Crystal & Space group & Case & Method & Result & measured \\
\hline
MoVS4 & - & sheet, +0.8% uniaxial strain in its plane, at right angles to a shortest lattice vector & DFT-PBEsol & unit cell dimension a 3.131 angstrom; length of lattice vector b 5.489 angstrom; mean distance to the closest neighbouring atom 2.347 angstrom; vertical distance between the top and bottom atoms 3.044 angstrom; shortest Mo–X distance (X in the first shell) 2.384 angstrom; maximum first-shell bond length around molybdenum 2.385 angstrom & - \\
Mg$_2$Nd$_5$Ni$_2$In$_2$ & Pbam & - & DFT-PBE & unit cell dimension a 8.208 angstrom; length of lattice vector b 18.64 angstrom; lattice constant c 3.713 angstrom & - \\
ordered W$_{0.5}$Mo$_{0.5}$O$_3$ & Amm2 & pressurized to 6 GPa & DFT-PBE & unit cell dimension a 7.399 angstrom; length of lattice vector b 5.463 angstrom; lattice constant c 5.487 angstrom; crystal density 5.627 g/cm³; mean distance to the closest neighbouring atom 1.796 angstrom & - \\
LiOsO$_3$ & R$\bar{3}$c & (0001) in-plane biaxial strain of +3% & DFT-r2SCAN & unit cell dimension a 5.243 angstrom; lattice constant c 12.63 angstrom; crystal density 8.123 g/cm³; mean distance to the closest neighbouring atom 1.957 angstrom; shortest Li–X distance (X in the first shell) 1.982 angstrom; maximum first-shell bond length around lithium 1.982 angstrom & unstrained LiOsO3 (centrosymmetric R-3c): a = 5.07, c = 13.224 Å (300 K, neutron diffraction) \\
Ni3Bi4O6F6 & I-43m & - & PBE+U & unit cell dimension a 8.302 angstrom & - \\
ordered Hf$_{0.25}$Zr$_{0.5}$Ti$_{0.25}$O$_2$ & Pm & - & DFT-PBEsol & unit cell dimension a 6.345 angstrom; length of lattice vector b 3.945 angstrom; lattice constant c 9.452 angstrom; crystal density 3.767 g/cm³; mean distance to the closest neighbouring atom 1.932 angstrom; conventional-cell β 90.08 degrees & - \\
TaWCo$_6$ & P4/mmm & (001) in-plane biaxial strain of -2.4% & DFT-PBEsol & unit cell dimension a 3.482 angstrom; lattice constant c 7.296 angstrom; crystal density 13.48 g/cm³; mean distance to the closest neighbouring atom 2.462 angstrom; shortest Ta–X distance (X in the first shell) 2.462 angstrom; maximum first-shell bond length around tantalum 2.551 angstrom & - \\
NbSiC2 & P3m1 & - & DFT-r2SCAN & unit cell dimension a 3.206 angstrom; lattice constant c 16.46 angstrom; crystal density 4.930 g/cm³; mean distance to the closest neighbouring atom 1.963 angstrom; shortest C–X distance (X in the first shell) 1.886 angstrom; maximum first-shell bond length around carbon 2.180 angstrom & - \\
FeCoSi & P$\bar{3}$m1 & (0001) in-plane biaxial strain of +2.4% & DFT-PBE & unit cell dimension a 4.040 angstrom; lattice constant c 4.802 angstrom; crystal density 6.990 g/cm³; mean distance to the closest neighbouring atom 2.386 angstrom; shortest Si–X distance (X in the first shell) 2.378 angstrom; maximum first-shell bond length around silicon 2.904 angstrom & - \\
Ti$_3$VB$_4$ & Pm & (001) in-plane biaxial strain of +3% & DFT-PBE & unit cell dimension a 4.645 angstrom; length of lattice vector b 3.114 angstrom; lattice constant c 5.930 angstrom; crystal density 4.604 g/cm³; mean distance to the closest neighbouring atom 2.084 angstrom; shortest V–X distance (X in the first shell) 2.286 angstrom & - \\
Mo$_2$FeB$_2$ & P4/mbm & - & DFT-PBEsol & unit cell dimension a 5.705 angstrom; lattice constant c 3.139 angstrom; crystal density 8.756 g/cm³; mean distance to the closest neighbouring atom 2.115 angstrom; shortest Mo–X distance (X in the first shell) 2.301 angstrom; maximum first-shell bond length around molybdenum 2.315 angstrom & a = 5.782, c = 3.148 Å (powder), density = 8.441 g/cm³ \\
ThCr2Si2-type KNi$_2$Se$_2$ & I4/mmm & pressurized to 1.5 GPa & DFT-PBE & unit cell dimension a 3.933 angstrom; lattice constant c 12.82 angstrom; crystal density 5.265 g/cm³; mean distance to the closest neighbouring atom 2.570 angstrom; shortest Ni–X distance (X in the first shell) 2.374 angstrom; maximum first-shell bond length around nickel 2.374 angstrom & KNi2Se2 (I4/mmm) at ambient pressure: a = 3.909, c = 13.412 Å (300 K, diffraction) \\
MnZn$_3$ & P6$_3$/mmc & - & DFT-PBEsol & unit cell dimension a 5.355 angstrom; lattice constant c 4.264 angstrom; crystal density 7.874 g/cm³; mean distance to the closest neighbouring atom 2.624 angstrom; shortest Mn–X distance (X in the first shell) 2.624 angstrom; maximum first-shell bond length around manganese 2.678 angstrom & a = 2.75 Å (ε', Ni3Sn type, hcp subcell, metastable quenched phase) \\
WTiO4 & I-4m2 & +3% biaxial strain in the (001) plane & DFT-r2SCAN & unit cell dimension a 4.028 angstrom; lattice constant c 8.547 angstrom; crystal density 7.081 g/cm³; mean distance to the closest neighbouring atom 2.016 angstrom; shortest Ti–X distance (X in the first shell) 2.018 angstrom; maximum first-shell bond length around titanium 2.067 angstrom & - \\
ordered BaZr$_{0.5}$Ti$_{0.5}$O$_3$ & P4/mmm & - & DFT-r2SCAN & unit cell dimension a 5.784 angstrom; lattice constant c 4.127 angstrom; crystal density 6.130 g/cm³; mean distance to the closest neighbouring atom 2.187 angstrom; shortest Ti–X distance (X in the first shell) 1.980 angstrom; maximum first-shell bond length around titanium 2.063 angstrom & - \\
YAl$_3$Ga$_2$N$_6$ & P3m1 & - & DFT-PBEsol & unit cell dimension a 3.012 angstrom; lattice constant c 14.73 angstrom; crystal density 5.644 g/cm³; mean distance to the closest neighbouring atom 2.104 angstrom; shortest Y–X distance (X in the first shell) 2.298 angstrom; maximum first-shell bond length around yttrium 2.299 angstrom & - \\
SiC & P3m1 & pressurized to 4.5 GPa & DFT-PBE & unit cell dimension a 3.073 angstrom; lattice constant c 12.57 angstrom; crystal density 3.240 g/cm³; mean distance to the closest neighbouring atom 1.881 angstrom; shortest Si–X distance (X in the first shell) 1.881 angstrom; maximum first-shell bond length around silicon 1.890 angstrom & SiC (6H, P63mc) at ambient pressure: density = 3.217 g/cm³ (X-ray) \\
InAlSe$_3$ & R$\bar{3}$c & pressurized to 8 GPa & DFT-PBE & unit cell dimension a 6.618 angstrom; lattice constant c 16.67 angstrom; crystal density 5.968 g/cm³; mean distance to the closest neighbouring atom 2.495 angstrom; shortest Al–X distance (X in the first shell) 2.482 angstrom; maximum first-shell bond length around aluminum 2.482 angstrom & - \\
InGa$_5$As$_6$ & P31m & - & DFT-PBEsol & unit cell dimension a 6.997 angstrom; lattice constant c 6.656 angstrom; crystal density 5.372 g/cm³; mean distance to the closest neighbouring atom 2.463 angstrom & - \\
hexagonal perovskite CsMgCl$_3$ & - & (0001) in-plane biaxial strain of -4.5% & DFT-PBE & unit cell dimension a 7.100 angstrom; lattice constant c 6.313 angstrom; crystal density 3.176 g/cm³; mean distance to the closest neighbouring atom 2.719 angstrom; shortest Cl–X distance (X in the first shell) 2.511 angstrom; maximum first-shell bond length around chlorine 2.511 angstrom & unstrained CsMgCl3 (hexagonal, CsNiCl3 type, P63/mmc): a = 7.269, c = 6.187 Å (single crystal, X-ray diffraction), density = 3.07 g/cm³ (single crystal, directly measured density) \\
ordered W$_{0.5}$Mo$_{0.5}$Se$_2$ & P$\bar{6}$m2 & - & PBE+D3(BJ) & unit cell dimension a 3.279 angstrom; lattice constant c 12.76 angstrom; crystal density 8.324 g/cm³; mean distance to the closest neighbouring atom 2.532 angstrom; shortest Se–X distance (X in the first shell) 2.528 angstrom; maximum first-shell bond length around selenium 2.536 angstrom & - \\
ordered Rb$_{0.6}$Na$_{0.4}$Br & I4/mmm & pressurized to 4 GPa & DFT-PBE & unit cell dimension a 4.468 angstrom; lattice constant c 31.10 angstrom; crystal density 3.756 g/cm³; mean distance to the closest neighbouring atom 3.034 angstrom; shortest Na–X distance (X in the first shell) 2.886 angstrom; maximum first-shell bond length around sodium 3.163 angstrom & - \\
SrHfNi2Sb2 & R3m & -2% uniaxial strain along [1-100] & DFT-PBEsol & unit cell dimension a 4.262 angstrom; lattice constant c 24.09 angstrom; crystal density 8.148 g/cm³; mean distance to the closest neighbouring atom 2.577 angstrom; shortest Ni–X distance (X in the first shell) 2.387 angstrom; maximum first-shell bond length around nickel 2.656 angstrom & - \\
SnSb$_2$Se$_2$Te$_2$ & - & 2D form & DFT (LDA) & unit cell dimension a 4.145 angstrom; mean distance to the closest neighbouring atom 2.902 angstrom; vertical distance between the top and bottom atoms 10.46 angstrom & - \\
Rb$_2$Pd$_3$Te$_4$ & Fddd & - & DFT-PBE & unit cell dimension a 6.909 angstrom; length of lattice vector b 11.99 angstrom; lattice constant c 28.91 angstrom; crystal density 5.552 g/cm³; mean distance to the closest neighbouring atom 2.940 angstrom; shortest Te–X distance (X in the first shell) 2.645 angstrom & - \\
stishovite (SiO$_2$) & P4$_2$/mnm & - & DFT-PBEsol & unit cell dimension a 4.194 angstrom; lattice constant c 2.683 angstrom; crystal density 4.228 g/cm³; mean distance to the closest neighbouring atom 1.768 angstrom; shortest Si–X distance (X in the first shell) 1.768 angstrom; maximum first-shell bond length around silicon 1.814 angstrom & a = 4.18, c = 2.65 Å (stishovite, 298 K), density = 4.28 g/cm³ (stishovite, 298 K, crystallographic) \\
beta-TaNO & P21/c & -1.5% biaxial strain in the (001) plane & DFT-PBE & unit cell dimension a 4.933 angstrom; length of lattice vector b 4.990 angstrom; lattice constant c 5.276 angstrom; crystal density 10.92 g/cm³; mean distance to the closest neighbouring atom 2.014 angstrom; shortest O–X distance (X in the first shell) 1.997 angstrom & TaNO (baddeleyite (monoclinic), P21/c): a = 4.967, b = 5.035, c = 5.183 Å (300 K, powder XRD, on the paper's own axes) \\
Fe$_3$Co & Cmmm & [010] axis strained uniaxially by +3% & DFT-PBE & unit cell dimension a 2.801 angstrom; length of lattice vector b 4.150 angstrom; lattice constant c 8.036 angstrom; crystal density 8.050 g/cm³; mean distance to the closest neighbouring atom 2.443 angstrom; shortest Fe–X distance (X in the first shell) 2.436 angstrom & - \\
TiPtSe4 & P-3m1 & +2% biaxial strain in the (0001) plane & rev-vdW-DF2 & unit cell dimension a 3.732 angstrom; lattice constant c 10.91 angstrom; crystal density 7.054 g/cm³; mean distance to the closest neighbouring atom 2.565 angstrom; shortest Se–X distance (X in the first shell) 2.525 angstrom; maximum first-shell bond length around selenium 2.604 angstrom & - \\
SnSiO4 & Ima2 & - & DFT-PBE & unit cell dimension a 5.570 angstrom; length of lattice vector b 9.522 angstrom; lattice constant c 10.84 angstrom; crystal density 2.435 g/cm³; mean distance to the closest neighbouring atom 1.731 angstrom & - \\
Fe$_3$NiB$_4$ & Imm2 & - & DFT-PBEsol & unit cell dimension a 2.912 angstrom; length of lattice vector b 2.912 angstrom; lattice constant c 14.66 angstrom; crystal density 7.197 g/cm³; mean distance to the closest neighbouring atom 1.947 angstrom; shortest Ni–X distance (X in the first shell) 2.095 angstrom & - \\
RuCu$_2$Al$_6$ & I4/mmm & (001) in-plane biaxial strain of +3% & DFT-PBEsol & unit cell dimension a 4.181 angstrom; lattice constant c 17.09 angstrom; crystal density 4.338 g/cm³; mean distance to the closest neighbouring atom 2.516 angstrom; shortest Ru–X distance (X in the first shell) 2.527 angstrom; maximum first-shell bond length around ruthenium 2.527 angstrom & - \\